Calculated properties

Calculations on NiRh2Zn3 (P-3m1) with r²SCAN yield an average volume per atom of 12.8 A^3/atom.
Calculations on CuZnGa$_4$ intermetallic (Pmma) with r²SCAN yield an average volume per atom of 16.1 A^3/atom.
With r2SCAN+rVV10, we obtain for the silver zinc indium telluride AgZnInTe$_3$ (Cm) an average volume per atom of 31.7 A^3/atom.
With rev-vdW-DF2, we obtain for LuBi$_2$O$_4$Cl (P4/mmm) an average volume per atom of 16.5 A^3/atom. When it is measured, the volume is 16.18 Å³/atom (diffraction).
With r²SCAN, we obtain for Zn$_4$Ge$_2$O$_7$(O$_3$) (Imm2) an average volume per atom of 14.4 A^3/atom.
With HSEsol, we obtain for the cesium erbium zinc selenide CsErZnSe$_3$ (Cmcm) an average volume per atom of 29.0 A^3/atom. When it is measured, the volume is 29.45 Å³/atom (153 K, diffraction).
Calculations on Ag$_2$HgSiTe$_2$Se$_2$ (C2) with HSE06 yield an average volume per atom of 28.9 A^3/atom.
With r²SCAN, we obtain for Ca$_2$PO$_3$N (Pnma) an average volume per atom of 12.3 A^3/atom.